| crystal | symmetry | system | experimental value | functional | remark | result |
|---|---|---|---|---|---|---|
| monoclinic Ti6C5F | C2/m | N replacing C (site 2 of 3), 1 in 20 | - | HISS | - | DOS within ~0.4 eV of EF 0.237 states/eV per atom |
| tetragonal BiAlO3 | P4mm | Hg replacing Al, 1 in 8 | - | LDA | doubtful: it includes the strain energy of another functional's geometry | energy of substitution 8.9 eV |
| orthorhombic BeSiN2 | Pna21 | Ti substituting for Si, 1 in 8 | - | r2SCAN+D3(BJ)-ATM | - | calculated widest band gap in the vicinity of the Fermi level 4.133 eV; calculated gap between the highest occupied and lowest unoccupied levels 4.133 eV |
| hexagonal InSn | P-6m2 | Pb replacing In, 1 in 18 | - | PET-OMAD-S (machine-learned potential) | - | energy of substitution 0.0 eV |
| orthorhombic Sc2NiAs | Amm2 | (010) facet, 7.3 Å film | - | r2SCAN | - | DOS within ~0.2 eV of EF 0.593 states/eV per atom |
| Gd2O3 | - | (11-20) film, about 7 Å thick | - | r2SCAN | - | net magnetic moment μ 2.8 μ_B/atom |
| Cu2O | Cmcm | - | Cu2O (Pn-3m): volume 12.97 Å³/atom (diffraction) | MACE-MPA-0 (machine-learned potential) | - | V/N 14 Å³ per atom |
| Ga5N2As2Sb | R3m | (11-20) surface, 3.7 Å film | - | r2SCAN | - | mean nearest-neighbor separation 2.155 angstrom; extent of the slab's atomic coordinates along the surface normal 3.081 angstrom; smallest interatomic separation 1.859 angstrom |
| orthorhombic Sr4CrMoO8 | Cmmm | - | - | rSCAN | doubtful: it includes the strain energy of another functional's geometry | formation energy -2.9 eV per atom |
| monoclinic Ba2AlSiP | P21/m | (010) facet, 13.0 Å film | - | r2SCAN | - | E_vac − E_CBM 2.5 eV |
| trigonal LaScPt2Ge2 | P-3m1 | (10-10) facet, 15.1 Å film | - | r2SCAN | - | work function φ 4.7 eV |
| monoclinic Ca3Zn4 | C2/m | - | - | r2SCAN | - | a-axis lattice constant 5.967 angstrom; lattice parameter b 19.14 angstrom; c-axis length 3.995 angstrom |
| HfNb7Al2C6 | P3m1 | - | - | rMS-RPBEl | - | DOS within ~0.4 eV of EF 0.243 states/eV per atom |
| orthorhombic diantimony tritelluride | Fdd2 | - | - | LDA | - | wavenumber of the lowest-lying optical phonon at the Brillouin zone centre (negative if imaginary) 40.73 cm^-1 |
| triclinic HfTi5N4 | P-1 | neutral vacant Ti site (site 3 of 3), 30-atom cell | - | r2SCAN+SOC | - | DOS within ~0.4 eV of EF 0.526 states/eV per atom |
| PdIn2 | Fddd | - | - | HSE06 | - | calculated band-gap energy 0.0 eV |